Calculated properties

compound  symmetry  case  functional  remark  calculated band gap [eV]  expt.
Sn₂ZrTiO₆  Pmm2, orthorhombic  -  HSE03  doubtful: the step to a band edge, which was taken from another method's bands, may not hold here  2.6  -
V₂N  P-3m1, trigonal  cell parameters taken from Ta₂N  DFT-PBEsol  -  0.0  -
TiWNb3Ru5  Pm  -  DFT-r2SCAN  -  0.0  -
Cs₄SnS₄  P-43m, cubic  +3.6% isotropic strain within the (001) plane  HSE06@PBE  -  3.3  -
Ni₃Cu₃Sn₂  Pmm2, orthorhombic  +3% shear deformation between [010] and [001]  DFT-PBE  -  0.0  -
ScAlO₃  R3c, rhombohedral  uniaxial ε_[0001] = -3.6%, ε⊥ = 0  revPBE  -  4.7  -
AlGa₅N₆  Amm2, orthorhombic  at 1 GPa  PBE0@PBE  -  3.2  -
SnGeBi₂Te₅  Cm, monoclinic  -  DFT-HSE06  -  0.0  -
HfTiSi₂O₈  I-4m2, tetragonal  -1.2% isotropic strain within the (001) plane  HSEsol  -  4.1  -
LuPb₂SbO₆  P4/mmm, tetragonal  -  DFT-r2SCAN  doubtful  0.9  -
LiNiO₂  C2/m, monoclinic  at 10 GPa  LAK  -  0.0  LiNiO2 (R-3m) at ambient pressure: band gap = 0.4 eV (powder)
WS₂  -  two-dimensional structure, uniaxially strained in-plane by -1.5%, normal to a shortest lattice vector  DFT-PBE  -  0.0  -
MgZn3O4  Pmc21  Pmc21 order with 42% unlike pairs  RPBE  -  1.3  Mg0.25Zn0.75O (alloy, wurtzite, P63mc): band gap = 3.8 eV (film, 300 K, optical absorption)
AgAl  Pm, monoclinic  +1.5% isotropic strain within the (001) plane  DFT-r2SCAN  -  0.0  -
Pd3P2S8  P-3m1  -3% uniaxial strain along [1-100]  rev-vdW-DF2  -  1.2  Pd3P2S8 (P-3m1): optical gap = 2.0 eV (roughly, at 300 K, from a Tauc plot of transmittance, on an exfoliated single crystal)
Hf₂WMo₃N₆  P3m1, trigonal  uniaxially strained by +0.8% along [0001]  DFT-PBEsol  -  0.0  -